Bi5GaSe4Te5 (P3m1) / r2SCAN+D3(BJ) / volume 30.9 Å³ per atom
HfAl (P-6m2) / revPBE / density of states within about 0.2 eV of the Fermi level 1.117 states/eV per atom / mean Fermi velocity 3.659 10⁵ m/s
BaMnSb2 (I4/mmm), +1.5% uniaxial strain along [110], other dimensions held / PBEsol / largest spin moment on one atom 3.648 μB / energy relative to the unstrained cell 1.699 meV/atom / uniaxial stress, positive in tension 1.256 GPa; vs experiment: BaMnSb2 (I4/mmm): ordered moment 3.95 μB (for Mn, at 4 K, by neutron diffraction, on a single crystal)
cubic CaCdCo<sub>4</sub>O<sub>8</sub> (F-43m) / CHGNet 0.3.0 (machine-learned potential) / volume 11.0 Å³ per atom
monoclinic Ta<sub>3</sub>Nb<sub>3</sub>As<sub>2</sub>P<sub>4</sub> (Cm), -3% biaxial strain in the (001) plane / PBE / lattice constant a 11.66 Å / lattice constant b 3.262 Å / lattice constant c 10.47 Å / density 9.506 g/cm³ / mean distance to the nearest neighbour 2.520 Å / shortest distance from P to its first shell of neighbours 2.486 Å
monoclinic ordered PbGe<sub>1.5</sub>Si<sub>1.5</sub> (Cm) / PW91 / formation energy 0.22 eV per atom
tetragonal PbAl<sub>2</sub>HfO<sub>6</sub> (P4/mmm) / PBE / lattice constant a 3.719 Å / lattice constant c 7.514 Å / density 8.560 g/cm³ / mean distance to the nearest neighbour 1.998 Å
rhombohedral Ga<sub>2</sub>NP (R3m) / CHGNet 0.3.0 (machine-learned potential) / volume 16.2 Å³ per atom
trigonal SbTaS<sub>4</sub> (P3m1) / PBE+D3(BJ) / formation energy -0.63 eV per atom
cubic Fe (Fm-3m) / r²SCAN (remark: doubtful) / bulk modulus 316 GPa; vs experiment: Fe (alpha (bcc), Im-3m): bulk modulus 164 GPa (powder, 298 K, X-ray diffraction in diamond anvil cell)
trigonal LaAgOS (P3m1), -0.8% biaxial strain in the (0001) plane / PW91 / calculated band gap 0.20 eV
Ni2WSn (Fm-3m), on the lattice of Ni2MnSn / PBEsol / mean distance to the nearest neighbour 2.582 Å / mean distance from the W site to its 8 nearest neighbours 2.582 Å
trigonal ordered HgSe<sub>0.25</sub>Te<sub>0.75</sub> (P3m1) / HSE06+D3(BJ) / calculated band gap 0.00 eV
Rb4NiO3 (P-1) / PBE+U / largest spin moment on one atom 1.610 μB
monoclinic Hf<sub>4</sub>CN<sub>3</sub> (C2/m), C2/m order with 38% unlike pairs / SCAN / density of states within about 0.4 eV of the Fermi level 0.242 states/eV per atom
rhombohedral Hf<sub>2</sub>Zr<sub>2</sub>C<sub>3</sub>N (R-3m) / PET-OMat-S (machine-learned potential) / lowest optical phonon at the zone centre (negative if imaginary) 83.34 cm⁻¹
trigonal AlBN<sub>2</sub> (P3m1), -3.6% biaxial strain in the (0001) plane, other dimensions held / LAK / energy relative to the unstrained cell 45.51 meV/atom / mean in-plane stress, positive in tension -26.10 GPa
MnFeW2O8 (C2/m) / PBE+U / largest spin moment on one atom 4.620 μB
hexagonal diamond Si (P6<sub>3</sub>/mmc), +1% uniaxial strain along [1-100] / PBE0 / calculated band gap 1.64 eV; vs experiment: unstrained Si (4-layer polytype, P63/mmc): band gap 1.2 eV (optical transmission)
tetragonal AgNi (P4/mmm), +2.4% uniaxial strain along [001] / LDA (VWN) / magnetic moment 0.12 μB per atom
WV2ReS8 (P-6m2) / vdW-DF-C09 / density of states within about 0.4 eV of the Fermi level 0.564 states/eV per atom / spin polarisation near the Fermi level -4.27 % / largest spin moment on one atom 0.271 μB
Ga8PAs7 (Cm), +5.4% shear strain between [001] and [010] / GFN1-xTB (tight binding) / energy relative to the unstrained cell 7.010 meV/atom / shear stress 1.770 GPa
monoclinic ordered Hf<sub>0.5</sub>Ti<sub>0.5</sub>VSi<sub>4</sub> (Cm) / r²SCAN / density of states within about 0.4 eV of the Fermi level 0.414 states/eV per atom
zinc-blende Si<sub>0.5</sub>Ge<sub>0.5</sub> (F-43m), at 4 GPa / vdW-DF-C09 / shear modulus (Hill average) 58.21 GPa / Young's modulus (Hill average) 145.2 GPa / elastic constant C11 151.3 GPa / elastic constant C12 67.92 GPa / elastic constant C44 72.81 GPa